Compound  Space group  measured  Method  Average volume per atom [Å³ per atom]
Cu2ZrO3  P1  -  DFT-r2SCAN  13
CuAsF<sub>5</sub>  P-1, No. 2  -  r2SCAN+rVV10  14
WBe2C2  P63/mmc  -  DFT-r2SCAN  8
Li<sub>3</sub>Ag<sub>2</sub>Al<sub>5</sub>S<sub>10</sub>  Pc, No. 7  -  r2SCANh  20
Ga5BiP4  P-3m1  -  r2SCAN+rVV10  20
WFe7C  I-4m2  -  DFT-r2SCAN  11
LiTiO<sub>2</sub>  Imma, No. 74  -  DFT-r2SCAN  9
Ti8C  Fm-3m  -  DFT-r2SCAN  16
SnIr<sub>2</sub>O<sub>7</sub>  P2<sub>1</sub>/c, No. 14  -  r2SCAN+rVV10  11
CaMgCoSnS4  Pm  -  DFT-r2SCAN  22
Mg3MoN4  P-1  -  DFT-r2SCAN  11
Mg<sub>5</sub>Mo<sub>2</sub>O<sub>8</sub>  I4/mmm, No. 139  -  r2SCAN+U  10
Ba<sub>3</sub>Nb<sub>2</sub>O<sub>8</sub>  C2/c, No. 15  Ba3Nb2O8 (R-3m): volume 17.29 Å³/atom (diffraction)  DFT-r2SCAN  17
CaPd<sub>5</sub>C<sub>3</sub>  P-3m1, No. 164  -  DFT-r2SCAN  15
MnCrRuO<sub>6</sub>  P4<sub>2</sub>nm, No. 102  -  r2SCAN+U  10
Cu<sub>4</sub>WO<sub>5</sub>  P4/nmm, No. 129  -  DFT-r2SCAN  14
AgPtSe<sub>2</sub>  P2/m, No. 10  -  r2SCAN+rVV10  20
FeScAlVN<sub>4</sub>  Pc, No. 7  -  DFT-r2SCAN  11
KMn<sub>3</sub>CuAs<sub>3</sub>  P4mm, No. 99  -  DFT-r2SCAN  21
Mn2FeMoO6  Pna21, no. 33  -  r2SCAN+U  12
Pd5Si2F2  P-1  -  DFT-r2SCAN  14
MnFe2O4  P3m1  MnFe2O4 (Fd-3m): volume 10.96 Å³/atom (diffraction)  r2SCAN+U+rVV10  12
Ba<sub>3</sub>V<sub>4</sub>Ag<sub>3</sub>  P2<sub>1</sub>/m, No. 11  -  DFT-r2SCAN  28
MnRhO<sub>2</sub>(SeO<sub>3</sub>)  P2<sub>1</sub>/c, No. 14  -  HSE06+D3  11